Computed values

Q: What does HISS give for BrCaI₂Rb(010) (space group P2₁/m, monoclinic) (slab thickness = 6.9 Å)?
A: The theoretical minimum direct band gap is 4.760 eV.

Q: What does HSE06 give for the (100) surface of KAuBr3 (space group C2/m) (5.4 Å film)?
A: The theoretical minimum direct band gap is 1.260 eV.

Task: estimate the HSE06 result for the (100) surface of BeCdSn2As4 (space group I-4) (11.6 Å film).
Answer: theoretical minimum direct band gap 1.209 eV

Q: What does HSE12 give for a sheet of Ti2TeSe6 (space group C2/m) (1 layer)?
A: The theoretical minimum direct band gap is 1.035 eV.

Q: What does HSE06 give for the (11-20) surface of MgLu2TiO6 (space group R-3) (5.4 Å film)?
A: The theoretical minimum direct band gap is 5.009 eV.

Q: What does HSE06 give for MgNiO₃ (space group Pnma, orthorhombic)?
A: The theoretical minimum direct band gap is 1.206 eV.

Task: estimate the vdW-DF-cx result for the (010) surface of MgCdSSe (space group Cm) (10.4 Å film).
Answer: theoretical minimum direct band gap 2.112 eV

Task: estimate the HISS result for ordered Ga₀.₈Al₀.₂Sb(100) (space group I4̄, tetragonal) (slab thickness = 19.4 Å).
Answer: theoretical minimum direct band gap 1.410 eV
In the lab, Ga0.8Al0.2Sb (alloy, F-43m) shows a band gap of 0.94 eV (300 K, cast ingot, p-type 8.6e17 to 2.8e18 cm-3, optical).

Q: What does HISS+SOC give for a (010) film of Tl2Se5 (about 12 Å thick, with Te for the outermost Se)?
A: The theoretical minimum direct band gap is 1.081 eV.

Q: What does HISS+SOC give for the (100) surface of Cs2AgCuBr6 (space group I4/mmm) (14.8 Å film)?
A: The theoretical minimum direct band gap is 1.239 eV.

Q: What does HISS give for the (100) surface of Cs2SnBr4I2 (space group I4/mmm) (4.0 Å film)?
A: The theoretical minimum direct band gap is 2.992 eV.
When Cs2SnBr4I2 (alloy, Fm-3m) is measured, the band gap is 1.63 eV (film, from diffuse reflectance spectra).

Task: estimate the HSE06 result for LuPo₂Tl(112̄0) (space group R3̄m, rhombohedral) (slab thickness = 8.8 Å).
Answer: theoretical minimum direct band gap 1.702 eV

Q: What does HSE06+D3 give for RhSbSe₄ (space group C2/m, monoclinic)?
A: The theoretical minimum direct band gap is 1.179 eV.

Q: What does vdW-DF-C09 give for SrAg2Te2 (space group P-3m1)?
A: The theoretical minimum direct band gap is 0.887 eV.

Task: estimate the HSE06 result for the (010) surface of Ga3Al2PAs4 (space group Cm) (4.0 Å film).
Answer: theoretical minimum direct band gap 2.532 eV

Task: estimate the LDA result for a two-dimensional structure of Cl₂PtS₂ (space group C2/m, monoclinic) (1L nanosheet).
Answer: theoretical minimum direct band gap 0.687 eV